Simulation summary

Compound; Space group; Theory; Result; experimental value
GeHfTe; #129; r²SCAN; "resistivity at 300 K (a) 11 μΩ cm; resistivity at 300 K (c) 190 μΩ cm"; -
Cu4Si; I4/m; r²SCAN; "resistivity at 300 K (a) 5.6 μΩ cm; resistivity at 300 K (c) 5.8 μΩ cm"; -
L12 FePt3; -; GGA-PBEsol; "resistivity at 300 K (a) 19 μΩ cm; resistivity at 300 K (c) 28 μΩ cm"; -
TaSiAs; P4/nmm; r²SCAN; "resistivity at 300 K (a) 42 μΩ cm; resistivity at 300 K (c) 43 μΩ cm"; TaSiAs (P4/nmm): resistivity = 310 μΩ cm (nanostructure, 620 nm, in the basal plane, 300 K, four-terminal resistance), resistivity = 154 μΩ cm (nanostructure, 255 nm, 300 K, four-terminal resistance)
hexagonal tungsten carbide; -; r²SCAN; "resistivity at 300 K (a) 13 μΩ cm; resistivity at 300 K (c) 13 μΩ cm"; resistivity = 19.2 μΩ cm (WC type), resistivity = 19.2 μΩ cm (printed as conductivity)
Ti5As3; Pnma; GGA-PBEsol; "resistivity at 300 K (a) 270 μΩ cm; resistivity at 300 K (b) 290 μΩ cm; resistivity at 300 K (c) 300 μΩ cm"; -
C3OY8; #166; r²SCAN; "resistivity at 300 K (a) 35 μΩ cm; resistivity at 300 K (c) 130 μΩ cm"; -
intermetallic ZrCu2Zn3; #191; r²SCAN; "resistivity at 300 K (a) 33 μΩ cm; resistivity at 300 K (c) 18 μΩ cm"; -
intermetallic Ca2Ir2Cu; #71; PBEsol + SOC; "resistivity at 300 K (a) 33 μΩ cm; resistivity at 300 K (b) 6.1 μΩ cm; resistivity at 300 K (c) 74 μΩ cm"; -
beta-niobium monohydride; -; r²SCAN; "resistivity at 300 K (a) 10 μΩ cm; resistivity at 300 K (b) 8.7 μΩ cm; resistivity at 300 K (c) 8.9 μΩ cm"; -
GeNTi3; #63; r²SCAN; "resistivity at 300 K (a) 16 μΩ cm; resistivity at 300 K (b) 69 μΩ cm; resistivity at 300 K (c) 46 μΩ cm"; -
Mn3B4 (manganese boride); #71; GGA-PBEsol; "resistivity at 300 K (a) 28 μΩ cm; resistivity at 300 K (b) 34 μΩ cm; resistivity at 300 K (c) 41 μΩ cm"; resistivity = 62 μΩ cm (293 K)
B2CRh2Y; #139; r²SCAN; "resistivity at 300 K (a) 17 μΩ cm; resistivity at 300 K (c) 21 μΩ cm"; -
D024 Al3Dy; -; r²SCAN; "resistivity at 300 K (a) 15 μΩ cm; resistivity at 300 K (c) 10 μΩ cm"; -
Sc8CN3; R-3m; r²SCAN; "resistivity at 300 K (a) 20 μΩ cm; resistivity at 300 K (c) 87 μΩ cm"; -
intermetallic Mg2IrAg2; #139; PBEsol + SOC; "resistivity at 300 K (a) 7.9 μΩ cm; resistivity at 300 K (c) 8.1 μΩ cm"; -
MgMnGe (magnesium manganese germanide); #129; GGA-PBEsol; "resistivity at 300 K (a) 73 μΩ cm; resistivity at 300 K (c) 160 μΩ cm"; -
intermetallic SrAu2; #74; r²SCAN; "resistivity at 300 K (a) 12 μΩ cm; resistivity at 300 K (b) 25 μΩ cm; resistivity at 300 K (c) 15 μΩ cm"; -
intermetallic Co5Ir; #38; GGA-PBEsol; "resistivity at 300 K (a) 21 μΩ cm; resistivity at 300 K (b) 16 μΩ cm; resistivity at 300 K (c) 20 μΩ cm"; -
intermetallic DyMgIn; #189; r²SCAN; "resistivity at 300 K (a) 58 μΩ cm; resistivity at 300 K (c) 21 μΩ cm"; -
intermetallic CuAuSn; #139; r²SCAN; "resistivity at 300 K (a) 9.2 μΩ cm; resistivity at 300 K (c) 16 μΩ cm"; -
intermetallic Hf2V3Co; #166; PBEsol + SOC; "resistivity at 300 K (a) 48 μΩ cm; resistivity at 300 K (c) 39 μΩ cm"; -
Hf4BiAsP2; P-6m2; PBEsol + SOC; "resistivity at 300 K (a) 35 μΩ cm; resistivity at 300 K (c) 76 μΩ cm"; -
NbFe6Ge6 (niobium iron germanide); #191; GGA-PBEsol; "resistivity at 300 K (a) 200 μΩ cm; resistivity at 300 K (c) 250 μΩ cm"; -
Zr3GaN; Cmcm; r²SCAN; "resistivity at 300 K (a) 17 μΩ cm; resistivity at 300 K (b) 91 μΩ cm; resistivity at 300 K (c) 46 μΩ cm"; -
CaPdZnSi2 (calcium palladium zinc silicide); #119; r²SCAN; "resistivity at 300 K (a) 12 μΩ cm; resistivity at 300 K (c) 9.7 μΩ cm"; -
intermetallic Ba2Mg16Al; #160; r²SCAN; "resistivity at 300 K (a) 42 μΩ cm; resistivity at 300 K (c) 35 μΩ cm"; -
intermetallic Pd5Au2In; #139; r²SCAN; "resistivity at 300 K (a) 7.2 μΩ cm; resistivity at 300 K (c) 12 μΩ cm"; -
intermetallic Ni2Ga2Al; #164; r²SCAN; "resistivity at 300 K (a) 5.7 μΩ cm; resistivity at 300 K (c) 6.7 μΩ cm"; -
NSi3Zr5; #193; r²SCAN; "resistivity at 300 K (a) 110 μΩ cm; resistivity at 300 K (c) 44 μΩ cm"; -
ZrSi2; Pnma; r²SCAN; "resistivity at 300 K (a) 26 μΩ cm; resistivity at 300 K (b) 26 μΩ cm; resistivity at 300 K (c) 36 μΩ cm"; "ZrSi2 (Cmcm): resistivity = 35 μΩ cm (295 K); ZrSi2 (phase not stated): resistivity = 35 μΩ cm (single crystal, high-purity bulk)"
Hf3Te2 (hafnium telluride); #139; PBEsol + SOC; "resistivity at 300 K (a) 49 μΩ cm; resistivity at 300 K (c) 170 μΩ cm"; -